DFT results

Task: estimate the DFT-PBEsol result for ZrTiN2O (space group Cm) (+0.8% uniaxial strain along [100]).
Answer: unit cell dimension a 13.22 Å, length of lattice vector b 3.168 Å, c-axis lattice parameter 7.959 Å, mass density 5.603 g/cm3, ⟨dNN⟩ 2.033 Å and shortest Zr–neighbor distance in the first coordination shell 2.089 Å

Task: estimate the DFT-r2SCAN result for fcc Pt (at a pressure of 10 GPa).
Answer: unit cell dimension a 3.900 Å, mass density 21.84 g/cm3, ⟨dNN⟩ 2.758 Å, shortest Pt–neighbor distance in the first coordination shell 2.758 Å, largest Pt–ligand distance in the first coordination shell 2.758 Å and relative change in volume ΔV/V0 -3.290 %
Experimentally, Pt (Fm-3m) at ambient pressure has a density of 21.45 g/cm³ (pure). Experimentally, Pt (cubic, Fm-3m) at ambient pressure has a = 3.924 Å.

Q: What does DFT-PBE give for FeCoNi2 (space group P-3m1)?
A: The unit cell dimension a is 2.498 Å, the c-axis lattice parameter is 8.196 Å, the mass density is 8.708 g/cm3 and the ⟨dNN⟩ is 2.495 Å.

Q: What does DFT-PBEsol give for Pd2GeSi (space group Pmn21) (biaxially strained by +1% in the (100) plane)?
A: The unit cell dimension a is 3.414 Å, the length of lattice vector b is 5.745 Å, the c-axis lattice parameter is 6.217 Å, the mass density is 8.541 g/cm3, the ⟨dNN⟩ is 2.470 Å and the shortest Si–neighbor distance in the first coordination shell is 2.432 Å.

Q: What does DFT-PBEsol give for Co2NiCu2 (space group P3m1) (uniaxial [0001] strain of -0.75%)?
A: The unit cell dimension a is 2.477 Å, the c-axis lattice parameter is 20.14 Å, the mass density is 9.422 g/cm3, the ⟨dNN⟩ is 2.437 Å, the shortest Ni–neighbor distance in the first coordination shell is 2.408 Å and the largest Ni–ligand distance in the first coordination shell is 2.477 Å.

Q: What does DFT-PBEsol give for GeBiSbS4 (space group I-4m2) (at a pressure of 6 GPa)?
A: The unit cell dimension a is 5.353 Å, the c-axis lattice parameter is 10.42 Å, the mass density is 5.912 g/cm3, the ⟨dNN⟩ is 2.623 Å, the shortest Bi–neighbor distance in the first coordination shell is 2.677 Å and the largest Bi–ligand distance in the first coordination shell is 2.760 Å.

Task: estimate the DFT-PBEsol result for W2CoB2 (space group Immm) (uniaxial [100] strain of -1%).
Answer: unit cell dimension a 3.132 Å, length of lattice vector b 4.542 Å, c-axis lattice parameter 7.071 Å, mass density 14.80 g/cm3, ⟨dNN⟩ 2.088 Å and shortest B–neighbor distance in the first coordination shell 1.877 Å
Experiment gives W2CoB2 (Immm) a = 3.177, b = 4.564, c = 7.075 Å (diffraction, on the paper's own axes).

Task: estimate the DFT-r2SCAN result for In2TeSe (space group P4/mmm).
Answer: unit cell dimension a 3.706 Å, c-axis lattice parameter 7.618 Å, mass density 6.921 g/cm3 and ⟨dNN⟩ 3.198 Å

Q: What does DFT-r2SCAN give for Se (space group C2/m)?
A: The unit cell dimension a is 6.943 Å, the length of lattice vector b is 3.815 Å, the c-axis lattice parameter is 5.198 Å, the mass density is 5.721 g/cm3, the ⟨dNN⟩ is 2.642 Å and the lattice angle β of the conventional cell is 92.56 deg.
Measurements on Se (phase not stated) find a density of 4.81 g/cm³ (printed as specific gravity).

Q: What does DFT-PBE give for cubic Ti3Sb?
A: The unit cell dimension a is 5.220 Å, the mass density is 6.198 g/cm3 and the ⟨dNN⟩ is 2.687 Å.
In the lab, it shows a = 5.22 Å (A15).

Q: What does DFT-PBEsol give for Mg2HgZnS4 (space group P4mm)?
A: The unit cell dimension a is 3.676 Å, the c-axis lattice parameter is 10.66 Å, the mass density is 5.102 g/cm3 and the ⟨dNN⟩ is 2.545 Å.

Task: estimate the DFT-r2SCAN result for Ru3Pt (space group Imm2) (biaxially strained by +1.5% in the (001) plane).
Answer: unit cell dimension a 2.770 Å, length of lattice vector b 8.799 Å, c-axis lattice parameter 4.676 Å, mass density 14.52 g/cm3, ⟨dNN⟩ 2.683 Å and shortest Ru–neighbor distance in the first coordination shell 2.682 Å

Q: What does DFT-r2SCAN give for Hf6TaNbC8 (space group C2/m) (biaxially strained by -3% in the (001) plane)?
A: The unit cell dimension a is 20.66 Å, the length of lattice vector b is 3.147 Å, the c-axis lattice parameter is 5.706 Å, the mass density is 12.94 g/cm3, the ⟨dNN⟩ is 2.240 Å and the shortest Hf–neighbor distance in the first coordination shell is 2.252 Å.

Task: estimate the DFT-PBEsol result for ZnGeN2 (space group R3m) (at a pressure of 10 GPa).
Answer: unit cell dimension a 3.126 Å, c-axis lattice parameter 15.48 Å, mass density 6.313 g/cm3 and ⟨dNN⟩ 1.846 Å

Task: estimate the DFT-r2SCAN result for BaSrHfSnO6 (space group I-4).
Answer: unit cell dimension a 5.798 Å, c-axis lattice parameter 8.267 Å, mass density 7.388 g/cm3 and ⟨dNN⟩ 2.200 Å

Task: estimate the DFT-PBE result for In2Ga5AlN8 (space group P3m1).
Answer: unit cell dimension a 3.291 Å, c-axis lattice parameter 21.58 Å, mass density 5.883 g/cm3 and ⟨dNN⟩ 1.976 Å

Q: What does DFT (LDA) give for WMoSi4 (space group C2/m)?
A: The unit cell dimension a is 8.406 Å, the length of lattice vector b is 3.182 Å, the c-axis lattice parameter is 6.364 Å, the mass density is 8.266 g/cm3, the ⟨dNN⟩ is 2.577 Å and the lattice angle β of the conventional cell is 112.2 deg.

Q: What does DFT-PBEsol give for In2PSb (space group P3m1) (-0.5% biaxial strain in the (11-20) plane)?
A: The unit cell dimension a is 4.356 Å, the c-axis lattice parameter is 7.184 Å, the mass density is 5.353 g/cm3, the ⟨dNN⟩ is 2.615 Å, the shortest In–neighbor distance in the first coordination shell is 2.546 Å and the largest In–ligand distance in the first coordination shell is 2.814 Å.

Q: What does DFT-PBE give for AgCrSSe (space group R3m) (at a pressure of 3 GPa)?
A: The unit cell dimension a is 3.589 Å, the c-axis lattice parameter is 20.62 Å, the mass density is 5.867 g/cm3, the ⟨dNN⟩ is 2.426 Å, the shortest Se–neighbor distance in the first coordination shell is 2.536 Å and the largest Se–ligand distance in the first coordination shell is 2.765 Å.

Q: What does DFT-r2SCAN give for ZrTa2C3 (space group Immm)?
A: The unit cell dimension a is 3.207 Å, the length of lattice vector b is 4.545 Å, the c-axis lattice parameter is 9.632 Å, the mass density is 11.57 g/cm3 and the ⟨dNN⟩ is 2.247 Å.

Q: What does PBE+D3(BJ) give for BaZrTe6 (space group Amm2)?
A: The unit cell dimension a is 4.311 Å, the length of lattice vector b is 4.327 Å, the c-axis lattice parameter is 26.08 Å, the mass density is 6.788 g/cm3, the ⟨dNN⟩ is 3.087 Å and the shortest Zr–neighbor distance in the first coordination shell is 2.935 Å.

Task: estimate the PBE+D3(BJ) result for W4Se7Te (space group P3m1) (biaxially strained by +1.5% in the (0001) plane).
Answer: unit cell dimension a 3.356 Å, c-axis lattice parameter 25.68 Å, mass density 9.386 g/cm3, ⟨dNN⟩ 2.563 Å, shortest Te–neighbor distance in the first coordination shell 2.712 Å and largest Te–ligand distance in the first coordination shell 2.712 Å

Task: estimate the DFT-PBE result for CoNi7Si4 (space group P-3m1).
Answer: unit cell dimension a 3.903 Å, c-axis lattice parameter 9.969 Å, mass density 7.348 g/cm3, ⟨dNN⟩ 2.334 Å, shortest Co–neighbor distance in the first coordination shell 2.498 Å and largest Co–ligand distance in the first coordination shell 2.604 Å

Task: estimate the DFT-PBEsol result for Be2MgZn2O5 (space group Cm) (biaxially strained by -3% in the (001) plane).
Answer: unit cell dimension a 15.58 Å, length of lattice vector b 2.895 Å, c-axis lattice parameter 4.305 Å, mass density 4.485 g/cm3, ⟨dNN⟩ 1.745 Å and shortest Zn–neighbor distance in the first coordination shell 1.916 Å